wurtzite indium monophosphide (P63mc, No. 186), +2% biaxial strain in the (0001) plane / GW (G0W0@PBE) / calculated minimum direct band gap 1.185 eV; vs experiment: InP (P63mc): band gap = 1.42 eV (nanostructure, 300 K, photoluminescence)
LaYAl2O6 (R32, No. 155), -1.5% biaxial strain in the (0001) plane / DFT-PBE / minimum optical phonon frequency ω_min at the Γ point (imaginary modes negative) -99.60 cm^-1 / relative permittivity εr (electronic contribution, averaged over directions) 4.467 / directionally averaged long-wavelength refractive index 2.114 / optical birefringence (extraordinary minus ordinary) -0.030
delafossite copper indium oxide (R-3m, No. 166) / DFT (r2SCAN) (remark: without LO-TO splitting) / maximum zone-center phonon frequency (no LO-TO splitting) 672 cm^-1; vs experiment: highest zone-centre phonon = 678 cm⁻¹ (3-layer polytype, powder, Raman)
cubic SnHfO3 / DFT-PBEsol / calculated Eg 1.70 eV
zircon lutetium vanadate / DFT-PBE (remark: without LO-TO splitting) / maximum zone-center phonon frequency (no LO-TO splitting) 883 cm^-1; vs experiment: highest zone-centre phonon = 900 cm⁻¹ (single crystal, polarized micro-Raman spectroscopy)
InCrV2O8 (C2/m, No. 12), -2% biaxial strain in the (001) plane / DFT-PBEsol / maximum distance from V to its first-shell neighbors 1.769 Å / out-of-plane strain ε⊥ for the (001) orientation 1.624 %
Cs2Pb2Br3I3 (Pmmm, No. 47) / DFT (r2SCAN) / me* 0.19 m₀
cubic perovskite caesium lead bromide / DFT (LDA) / V/N 38.8 Å³ per atom; vs experiment: volume = 40.45 Å³/atom (diffraction)
CaZn4Cu (Cmmm), -0.75% biaxial strain in the (001) plane / PET-MAD-S 1.6 (machine-learned potential) / V/N 16.3 Å³ per atom
wolframite-type manganese tungsten oxide, +3% biaxial strain in the (100) plane / DFT-PBEsol / net spin moment 0.83 μ_B/atom
norsethite BaMgC2O6 (R-3m, No. 166), +2.25% biaxial strain in the (10-10) plane / DFT-PBE / out-of-plane strain ε⊥ for the (10-10) orientation -1.268 %
MgCo2O3 (P3m1, No. 156), at 16 GPa / DFT-PBE / V/N 10.6 Å³ per atom
Bi2CdS4 (I-42d, No. 122), at 8 GPa / hybrid DFT (HSE06) / calculated minimum direct band gap 1.897 eV
TlPbCrF6 (P-31c, No. 163) / PBE+U / net spin moment 0.33 μ_B/atom
ordered NiGe0.125Si0.875 (Pm, No. 6), +1.5% uniaxial strain along [100] / DFT (r2SCAN) / V/N 12.1 Å³ per atom
Sr2HfSnO6 (I4/m), on the lattice of Sr2RuSnO6 / DFT-PBEsol / ⟨dNN⟩ 2.125 Å / mean distance d_avg of the 6 nearest atoms from the Hf site 2.030 Å
Ag2TaNbO6 (C2, No. 5) / MACE-MPA-0 (machine-learned potential) / V/N 16.8 Å³ per atom
MoVS2Te2 (P3m1, No. 156) / r2SCAN+D3(BJ) / density of electronic states g(E) within roughly 0.2 eV on either side of the Fermi level 0.156 states/eV per atom / spin polarization around the Fermi energy -36.45 % / highest spin magnetic moment among all atomic sites 0.842 Bohr magnetons
GdSeS (P4/nmm, No. 129) / MACE-MPA-0 (machine-learned potential) / arithmetic mean of the Voigt and Reuss shear moduli 36.44 GPa / aggregate Young's modulus Y (VRH) 95.04 GPa / C11 136.3 GPa / C12 67.77 GPa / C13 44.61 GPa / C33 142.4 GPa
CsCl-type TiCu / DFT-PBE (remark: doubtful) / density of electronic states g(E) within roughly 0.2 eV on either side of the Fermi level 0.772 states/eV per atom / spin polarization around the Fermi energy -6.46 %
rock-salt CdTe (Fm-3m), +1% biaxial strain in the (001) plane, other dimensions held / DFT (LDA) / average electron speed at the Fermi level 5.512 10⁵ m/s
Ti2SC (P63/mmc) / DFT (LDA) (remark: doubtful: it includes the strain energy of another functional's geometry) / enthalpy of formation -1.54 eV/atom
GeSSe, sheet / hybrid DFT (HSE06) / calculated minimum direct band gap 1.403 eV
LaNbS4 (Cm, No. 8), at 1 GPa / PBE+D3(BJ) / maximum distance from Nb to its first-shell neighbors 2.562 Å / volume change -2.841 %
Cu3NF3 (Pm-3m) / DFT-PBE / density of electronic states g(E) within roughly 0.2 eV on either side of the Fermi level 0.669 states/eV per atom
InGaO3 (Cm, No. 8), +1% uniaxial strain along [010] / DFT-PBE (remark: doubtful: it includes the strain energy of another functional's geometry) / E_strained − E_unstrained -2.241 meV atom⁻¹
zinc-blende aluminum monophosphide (F-43m, No. 216) / DFT (LDA) (remark: without LO-TO splitting) / maximum zone-center phonon frequency (no LO-TO splitting) 439 cm^-1; vs experiment: zone-centre TO phonon = 439.4 cm⁻¹ (zincblende, single crystal)
HfZr2TiN4 (Cccm, No. 66) / BLYP / enthalpy of formation -1.89 eV/atom
TiVS4 (P-3m1, No. 164), on the lattice of TiSnS4 / r2SCAN+rVV10 / net spin moment 0.17 μ_B/atom
silicon(IV) oxide (P1, No. 1) / PBE0@PBE / calculated Eg 8.31 eV; vs experiment: SiO2 (amorphous, fused silica): band gap = 8.9 eV
CoRhAl2 (P4/mmm, No. 123) / DFT-PBEsol / V/N 12.2 Å³ per atom
AgGaSSe (Pm, No. 6) / DFT-PBEsol / density of electronic states g(E) within roughly 0.2 eV on either side of the Fermi level 0.351 states/eV per atom